DFT results

crystal	space group	case	functional	remark	result	observed
La4SnAsS2	P2/m	P_As, 1 of 4 replaced	N12	doubtful: it includes the strain energy of another functional's geometry	substitution energy E_sub -0.06 eV	-
Li2HgBr4	P-42m	Sb_Hg, 1 of 4 replaced	mBEEF	doubtful: it includes the strain energy of another functional's geometry	substitution energy E_sub 1.82 eV	-
Ni9PbGe2	P-3m1	-	PET-OMat-S (machine-learned potential)	-	v_t (polycrystal) 2.655 km s⁻¹; elastic Debye temperature θ_D 384.8 K	-
Au2Zn3	P-3m1	-	PBEsol	-	cell volume per atom 16.9 A^3/atom	-
TiMo2Al2	-	(100) thin film, ~10 Å thick, indexed on the ordered crystal's axes	r2SCAN	-	mean density of states in a window of roughly ±0.2 eV centred on E_F 0.636 states/eV per atom	-
LuHOSe	P21/m	(100) surface, film 5.1 angstroms in thickness	r2SCAN	-	theoretical energy band gap 3.05 eV	-
AgAlTe2	I-42d	Ti substituting for Al, 1 in 8	DD-RSH-CAM	-	theoretical largest spacing between adjacent energy levels near the Fermi level 2.156 eV; theoretical occupied-unoccupied gap 2.156 eV; cell spin magnetic moment 1 μ_B; maximum local spin moment 0.978 μ_B	undoped AgAlTe2 (chalcopyrite, I-42d): band gap = 2.27 eV (direct)
Hf4NbC4	I4/m	neutral v_C, supercell size: 36 atoms	r2SCAN+D3(BJ)-ATM	-	mean density of states in a window of roughly ±0.4 eV centred on E_F 0.386 states/eV per atom	-
BaAl2Si2	I4/mmm	(101) surface, 12.0 Å film	PBEsol	-	mean density of states in a window of roughly ±0.2 eV centred on E_F 0.371 states/eV per atom	-
Ta2NbSi2	P4/mbm	(100) surface, 13.4 Å film	WC	doubtful: it includes the strain energy of another functional's geometry	specific surface energy 2.66 J/m^2	-
1T-SnSe2	P-3m1	Li_Sn, 1 of 9 replaced	HSE06	-	theoretical largest spacing between adjacent energy levels near the Fermi level 0.682 eV; theoretical occupied-unoccupied gap 0.000 eV	undoped SnSe2 (1T layered hexagonal (trigonal), P-3m1): band gap = 1.0 eV (optical absorption)
Zr3PdNiCuAl3	P-6	-	HISS+SOC	-	mean density of states in a window of roughly ±0.4 eV centred on E_F 0.430 states/eV per atom	-
Ge2ZrF8	C2/m	O_F (site 3 of 3), 1 of 32 replaced	LDA	doubtful: it includes the strain energy of another functional's geometry	substitution energy E_sub 2.03 eV	-
HgGa2Se2	-	(010) thin film, film thickness ca. 9 Å, Miller–Bravais indices {11-20} in the hexagonal parent, S substitution at the outermost Se positions	HSE06	-	theoretical energy band gap 1.38 eV	-
Cr4AuGaC2	P-6m2	neutral v_C, supercell size: 32 atoms	r2SCAN	-	mean density of states in a window of roughly ±0.4 eV centred on E_F 0.781 states/eV per atom	-
RhPt5	Cmmm	(100) surface, film 7.8 angstroms in thickness	HSE06	-	theoretical energy band gap 0.00 eV	-
Cd4HgSeTe4	Cm	(010) surface, film 9.1 angstroms in thickness	HSE06	-	specific surface energy 0.21 J/m^2	-
HfIrRh2	P4/mmm	neutral O_i, 32-atom cell, μ_i = μ_i(pure element)	r2SCAN+D3(BJ)-ATM	-	energy of formation -0.59 eV	-
Zr2O	-	(010) thin film, around 8 angstroms thick, outermost zirconium swapped out for titanium	MS1	-	WF 3.38 eV	-
Rh2PtAl	I-4m2	neutral v_Rh (site 2 of 2), 32-atom cell, μ_i = μ_i(pure element)	SevenNet-0 (machine-learned potential)	-	energy of formation 0.93 eV	-
Cs3RbAu2P2	Pm	-	B3PW91	-	theoretical largest spacing between adjacent energy levels near the Fermi level 1.771 eV; theoretical occupied-unoccupied gap 1.771 eV	-
Cs2Al2P2S	C2/m	neutral v_S, 35-atom cell, μ_i = μ_i(pure element)	LDA	doubtful: it includes the strain energy of another functional's geometry	energy of formation 3.65 eV	-
Pd5Si	Cmcm	-	HSEsol	-	mean density of states in a window of roughly ±0.4 eV centred on E_F 0.432 states/eV per atom	-
TaPt2	Immm	(010) surface, 9.8 Å film	vdW-DF-cx	doubtful: it includes the strain energy of another functional's geometry	specific surface energy 3.53 J/m^2	-
Fr4RbBr5	Immm	(100) surface, film 10.2 angstroms in thickness	r2SCAN	-	ionization potential (IP) 5.51 eV	-
Ti2RhCo5	I4/mmm	neutral Co_Ti, supercell size: 32 atoms	PBEsol	-	mean density of states in a window of roughly ±0.4 eV centred on E_F 1.268 states/eV per atom; spin polarization P close to the Fermi level -28.65 %; cell spin magnetic moment 19.56 μ_B; maximum local spin moment 1.783 μ_B	-
TaNb14Sb	P4/mmm	neutral v_Nb (site 5 of 5), supercell size: 32 atoms	r2SCAN+SOC	-	mean density of states in a window of roughly ±0.4 eV centred on E_F 1.079 states/eV per atom	-
Ge6SnSe8	-	I substituting for Se (site 4 of 4) in a sheet, 1 in 16	PBEsol	doubtful	WF 4.73 eV	-
AgC2N3	Pnma	-	r2SCAN	-	theoretical largest spacing between adjacent energy levels near the Fermi level 3.968 eV; theoretical occupied-unoccupied gap 3.968 eV	-
Ru3RhPt2	P3m1	neutral Pt_Ru (next to 3 Rh and 9 Ru), supercell size: 54 atoms	PBEsol	-	mean density of states in a window of roughly ±0.4 eV centred on E_F 1.081 states/eV per atom	-
TaSn4S7Se3	P3m1	neutral S_i, supercell size: 45 atoms	rVV10	-	mean density of states in a window of roughly ±0.4 eV centred on E_F 0.216 states/eV per atom	-
Hf2Mn3Ge	R-3m	neutral v_Mn, supercell size: 24 atoms	PBEsol	-	mean density of states in a window of roughly ±0.4 eV centred on E_F 1.111 states/eV per atom	-